Within PBE, Mg8Pd (I4/mmm) is found to have a heat of formation of -0.1 eV/atom. Within r²SCAN, La2BiI (R-3m) is found to have a maximum local moment m_max of 0.22 μB, a μ_0M of 0.00 T, an absolute spin polarisation at the Fermi level of 0.0 % and a magnetic energy difference ΔE = E_other − E_FM (lowest-energy other order) of -9.6 meV per magnetic atom. Cs2BeSn (Cmcm, #63) (spin polarization neglected) was studied in r²SCAN, where its calculated energy gap equals 1.0 eV. Within HSE06, HgPdF4 (I4/mcm, #140) is found to have a calculated energy gap of 2.2 eV. Within PBE, CrAu (P4/mmm) is found to have a heat of formation of 0.1 eV/atom. When CsAg3S2 (C2/m) is measured, the volume is 24.09 Å³/atom (diffraction). CsAg3S2 (R-3m, #166) was studied in r²SCAN, where its average volume per atom equals 35 A^3/atom. Rb2YBiS4 (R-3m) was studied in HSE06, where its calculated energy gap equals 2.3 eV. Within a study of an altermagnet's splitting in HSE06 (with r²SCAN's k-mesh correction), RbFeF3 (I4/mcm, #140) (remark: from a coarse k-mesh) is found to have an average altermagnetic splitting ⟨ΔE⟩ from HSE06 of 0.012 eV. LaMnCuGe2 (I-4m2) was studied in r²SCAN, where its maximum local moment m_max equals 3.72 μB, its μ_0M equals 0.49 T, its absolute spin polarisation at the Fermi level equals 34 % and its magnetic energy difference ΔE = E_other − E_FM (lowest-energy other order) equals 71 meV per magnetic atom. In experiments on Fe2VO4 (spinel, Fd-3m), the Curie temperature is 440 K. Within r²SCAN+U fit to orders, Monte Carlo, Fe2VO4 (C2/m, #12) (transition: Curie) is found to have a Curie temperature T_C by total-energy mapping of 369 K. Within r²SCAN+rVV10, BiZnO2Br (P4mm) is found to have a net magnetization of 0.0 μB per atom. CrB-type VB was studied in PBE, where its net magnetization equals 0.0 μB per atom. Within r²SCAN, Ti2CdB2 (P6_3/mmc, #194) is found to have a net magnetization of 0.0 μB per atom. Within r²SCAN+rVV10, TaI4Br (P-1, #2) is found to have an average volume per atom of 38 A^3/atom. Within r²SCAN, LaRh4Sn12 (Im-3) is found to have a heat of formation of -0.3 eV/atom. Ca2Fe3O7 (C2/m) was studied in r²SCAN+U, where its heat of formation equals -2.1 eV/atom. Within PBE, ScNi2P (Pnma) is found to have a net magnetization of 0.0 μB per atom. Within r²SCAN+rVV10, Cs2HgZnF6 (P4/mmm, #123) is found to have a ρ of 6.43 g cm⁻³, an energy relative to competing phases of 15 meV atom⁻¹ and a cohesive energy E_c of 3.47 eV/atom. Within PBE, EuSiO3 (Pm-3m, #221) is found to have a ρ of 7.34 g cm⁻³, an energy relative to competing phases of 298 meV atom⁻¹, a cohesive energy E_c of 5.81 eV/atom and a density of states at the Fermi level of 0.59 per eV per atom. Experimentally, AgBr (Fm-3m) has a band gap of 2.5 eV (powder, UV-vis diffuse reflectance). AgBr (C2/m, #12) was studied in HSE06, where its calculated energy gap equals 2.5 eV. Within r²SCAN+rVV10, Cs2HgI4 (Pnma) is found to have a heat of formation of -1.2 eV/atom. Within r²SCAN+rVV10, BOF (P2_12_12_1, #19) is found to have an average volume per atom of 11 A^3/atom. Within r²SCAN+U+rVV10, Cr(OH)F2·H2O (Cmc21) is found to have a maximum local moment m_max of 2.41 μB, a μ_0M of 0.00 T and a magnetic energy difference ΔE = E_other − E_FM (lowest-energy other order) of -19 meV per magnetic atom. Within PBE, La3TiVN6 (I4mm, #107) (spin polarization neglected) is found to have a heat of formation of -1.4 eV/atom.